{"compound": "ordered W0.5Mo0.5Co3", "space_group": "P-6m2, hexagonal", "method": "PBEsol", "magnetic moment per atom [μ_B/atom]": 0.2}
{"compound": "KVS2", "space_group": "R3m", "system": "on the lattice of KVSe2", "method": "r2SCAN", "magnetic moment per atom [μ_B/atom]": 0.5}
{"compound": "BaMnAu2", "space_group": "P4/mmm", "method": "r2SCAN", "magnetic moment per atom [μ_B/atom]": 1.1}
{"compound": "Li2ScMnF7", "space_group": "Imma, orthorhombic", "method": "PBE+U", "magnetic moment per atom [μ_B/atom]": 0.0}
{"compound": "LaCeLi2Sn2", "space_group": "P-6m2, hexagonal", "system": "on the lattice of LaCeCu2Sn2", "method": "r2SCAN", "magnetic moment per atom [μ_B/atom]": 0.2}
{"compound": "CaCu5-type LaCo5", "method": "PBEsol", "magnetic moment per atom [μ_B/atom]": 1.2, "measured": "saturation moment per atom = 1.18 μB (CaCu5 type, 4.2 K)"}
{"compound": "Mn2Rh2SbPb3", "space_group": "Pm, monoclinic", "method": "r2SCAN", "magnetic moment per atom [μ_B/atom]": 0.0}
{"compound": "CsFeBr4", "space_group": "P4/mmm, tetragonal", "system": "on the lattice of RbFeBr4", "method": "r2SCAN", "magnetic moment per atom [μ_B/atom]": 0.0}
{"compound": "VNbO4", "space_group": "Pc, monoclinic", "method": "PBE", "magnetic moment per atom [μ_B/atom]": 0.3}
{"compound": "LuScFe2O6", "space_group": "P1, triclinic", "method": "PBE+U", "magnetic moment per atom [μ_B/atom]": 0.0}
{"compound": "MnZn5O6", "space_group": "P3m1, trigonal", "system": "+3% uniaxial strain along [11-20]", "method": "LDA", "magnetic moment per atom [μ_B/atom]": 0.4}
{"compound": "Li2VSe2", "space_group": "P-4m2, tetragonal", "system": "P-4m2 order with 67% unlike pairs", "method": "r2SCAN", "magnetic moment per atom [μ_B/atom]": 0.6}
{"compound": "PbCo2CO", "space_group": "Fmmm", "method": "RPBE", "magnetic moment per atom [μ_B/atom]": 0.0}
{"compound": "CuZn5O6", "space_group": "P3m1, trigonal", "system": "+0.75% shear strain between [11-20] and [0001]", "method": "PBEsol", "magnetic moment per atom [μ_B/atom]": 0.0}
{"compound": "γ′-Fe4C", "space_group": "Pm-3m, cubic", "method": "PBE", "magnetic moment per atom [μ_B/atom]": 1.6}
{"compound": "Cr2ZrTiN4", "space_group": "Pmm2, orthorhombic", "system": "+1.5% uniaxial strain along [010]", "method": "rSCAN", "remark": "doubtful", "magnetic moment per atom [μ_B/atom]": 0.6}
{"compound": "TiCo2Ga", "space_group": "P4/mmm, tetragonal", "system": "on the lattice of TiCo2Al", "method": "PBEsol", "magnetic moment per atom [μ_B/atom]": 0.2, "measured": "unstrained TiCo2Ga (L2_1, Fm-3m): saturation moment per atom = 0.188 μB"}
{"compound": "MoFeIn", "space_group": "I4mm, tetragonal", "method": "LAK", "magnetic moment per atom [μ_B/atom]": 0.7}
{"compound": "Be12V", "space_group": "I4/mmm, tetragonal", "method": "WC", "magnetic moment per atom [μ_B/atom]": 0.0}
{"compound": "NaFeNb2O6", "space_group": "P4/mmm, tetragonal", "system": "at 5 GPa", "method": "PBE", "magnetic moment per atom [μ_B/atom]": 0.3}
{"compound": "FePtPd6", "space_group": "Cmcm", "method": "r2SCAN", "magnetic moment per atom [μ_B/atom]": 0.7}
{"compound": "LiFeAs", "space_group": "P4/nmm, tetragonal", "method": "LAK", "magnetic moment per atom [μ_B/atom]": 0.9}
{"compound": "Fe6PtNi", "space_group": "P4/mmm", "system": "-2.25% biaxial strain in the (110) plane", "method": "LDA", "magnetic moment per atom [μ_B/atom]": 2.1}
{"compound": "GdYFe2O6", "space_group": "Pmc2_1, orthorhombic", "method": "PBE+U", "magnetic moment per atom [μ_B/atom]": 0.0}
{"compound": "Nb2WVO8", "space_group": "C2/m, monoclinic", "system": "+1.6% biaxial strain in the (100) plane", "method": "PBE", "remark": "not the ground state", "magnetic moment per atom [μ_B/atom]": 0.2}
{"compound": "MnFeCo3Ni3", "space_group": "P-4m2, tetragonal", "system": "+3.6% biaxial strain in the (001) plane", "method": "LDA", "magnetic moment per atom [μ_B/atom]": 1.4}
{"compound": "BaSrCr2O6", "space_group": "Fm-3m", "method": "PBEsol", "magnetic moment per atom [μ_B/atom]": 0.0}
{"compound": "calcite-type CrBO3", "method": "LDA", "magnetic moment per atom [μ_B/atom]": 0.0}
{"compound": "CrSBr", "space_group": "Pmmn, orthorhombic", "system": "+1.6% uniaxial strain along [001]", "method": "rSCAN", "magnetic moment per atom [μ_B/atom]": 1.0, "measured": "unstrained CrSBr (orthorhombic layered van der Waals, Pmmn): saturation moment per atom = 0.9167 μB (single crystal, in a saturating field, magnetization)"}
{"compound": "In2FeF4", "space_group": "I4/mmm, tetragonal", "method": "PBEsol", "magnetic moment per atom [μ_B/atom]": 0.6}
{"compound": "Pb2BiVO6", "space_group": "P4/mmm, tetragonal", "method": "PBE", "remark": "not the ground state", "magnetic moment per atom [μ_B/atom]": 0.1}
{"compound": "CoCrO3", "space_group": "R3c, rhombohedral", "method": "r2SCAN", "magnetic moment per atom [μ_B/atom]": 0.6}